First-principles data

compound & space group & system & measured & theory & remark & result \\
\hline
SnHfO4 & Pmn21, orthorhombic & - & - & r2SCAN & - & calculated max. energy gap near EF 2.639 eV; calculated ε(lowest unoccupied) − ε(highest occupied) 2.639 eV \\
SiGe3O8 & C2, monoclinic & - & - & PBEsol & - & mean bond length at the Si site for 4-fold coordination 1.631 Å; mean bond length at the Ge site for 4-fold coordination 1.750 Å \\
HfO2 & Pca21 & - & HfO2 (monoclinic, P21/c): band gap = 5.8 eV & PBE & - & calculated energy band gap 4.43 eV \\
ZnPd4Mn & P21/m, monoclinic & (010)-oriented surface, 6.2 Å thick & - & LDA & not the ground state & workfunction 4.82 eV \\
CoAg & R-3m & (10-10) surface, 6.3 Å film & - & r2SCAN & doubtful: it includes the strain energy of another functional's geometry & surface energy σ 1.13 J m-2 \\
beta-diniobium nitride & - & - & - & PBEsol & - & cell volume per atom 13.1 Å³/atom \\
AlB3SbAs3 & R3m, rhombohedral & - & - & PBEsol & - & mixing energy relative to AlB3Sb4 and AlB3As4 in the P-43m structure 37.43 meV/atom \\
Ni3CoHf2Si4 & C222, orthorhombic & - & - & PBEsol & - & net magnetization 0.08 μ_B/atom \\
WMoSSe3 & P3m1 & N substituting for Se (site 1 of 3), 1 in 12 & - & rev-vdW-DF2 & - & length of lattice vector a 3.246 Å; cell parameter along the c axis 12.83 Å; mean dopant-site bond length (CN = 3) 2.005 Å; relative variation of the volume per atom -1.736 % \\
Sn3Ge4SiC2 & Cm, monoclinic & - & - & PBE & - & mass per unit volume 5.464 g/cm3; nearest-neighbor distance averaged over all atoms 2.253 Å; length of lattice vector a 13.03 Å; b-axis lattice constant 3.878 Å; cell parameter along the c axis 9.632 Å; ∠(a, c) of the conventional cell 119.3 deg \\
NiAs-type SnIr & - & (10-10)-oriented surface, 13.8 Å thick & - & r2SCAN & - & workfunction 4.47 eV \\
Ti4NiCoRh2 & P4/mmm, tetragonal & - & - & PBEsol & - & formation energy from the elements -0.54 eV per atom \\
Ti4LaSr2NaO12 & P-42m, tetragonal & - & - & PBE & - & average electronic part of the relative permittivity 6.441; mean long-wavelength refractive index 2.538 \\
PtTe & R-3m, rhombohedral & (10-11)-oriented surface, 13.5 Å thick & - & PBEsol & - & nearest-neighbor distance averaged over all atoms 2.571 Å; distance between the top and bottom atomic planes of the slab 14.01 Å; shortest nearest-neighbor distance 2.557 Å \\
NiFe4 & C2/m, monoclinic & - & - & PBE & - & shortest nearest-neighbor distance 2.447 Å \\
CdIn & P4/nmm & - & - & LDA (VWN) & - & calculated energy band gap 0.00 eV \\
C54 titanium disilicide & Fddd, orthorhombic & (100)-oriented surface, 7.1 Å thick & - & PBEsol & - & DOS within ~0.2 eV of EF 0.636 states/eV per atom \\
CsCl-type CuY & - & (110)-oriented surface, 4.8 Å thick & - & PBEsol & - & workfunction 3.18 eV \\
low cristobalite (silica) & - & - & volume = 14.40 Å³/atom (338 K, diffraction) & MACE-MPA-0 (machine-learned potential) & - & cell volume per atom 15.5 Å³/atom \\
Pd2Pt2GeSi & Pmmm, orthorhombic & neutral Pt-on-Si antisite (Pt_Si), 24-atom supercell & - & PBEsol & - & DOS within ~0.4 eV of EF 0.388 states/eV per atom \\
TaSbO5 & Pm, monoclinic & - & - & PBE & - & calculated max. energy gap near EF 1.270 eV; calculated ε(lowest unoccupied) − ε(highest occupied) 1.270 eV \\
MgCdS2 & P3m1, trigonal & - & - & HSE06@PBE & - & calculated direct band gap 2.969 eV \\
tetrataenite (NiFe) & - & - & NiFe (alloy, Fm-3m): ordered moment = 2.6 μB (for Fe, neutron diffuse scattering) & PBE & - & DOS within ~0.2 eV of EF 0.620 states/eV per atom; ⟨vF⟩ 4.705 10⁵ m/s; degree of spin polarisation around EF -35.45 %; largest single-site spin moment (m_max) 2.626 μB \\
InSbSeTe2 & R3m, rhombohedral & two-dimensional (2D) nanosheet, 2-layer & - & rVV10+SOC & - & calculated energy band gap 0.00 eV \\